{"compound": "body-centered cubic Ni", "method": "PBEsol", "volume [Å³/atom]": 10.4, "measured": "Ni (Fm-3m): volume = 10.94 Å³/atom (diffraction)"}
{"compound": "Zr2CS MAX phase", "space_group": "P63/mmc", "method": "r2SCAN", "volume [Å³/atom]": 15.5, "measured": "volume = 15.12 Å³/atom (diffraction)"}
{"compound": "Cu1 Ga1 Ni4 Se8", "space_group": "#216", "system": "-0.75% (110) biaxial strain", "method": "MACE-MPA-0 (machine-learned potential)", "volume [Å³/atom]": 19.1}
{"compound": "Br6 Cs2 Pb1 Sn1", "space_group": "#123", "system": "+3.6% uniaxial deformation along [100]", "method": "PBE", "volume [Å³/atom]": 43.4}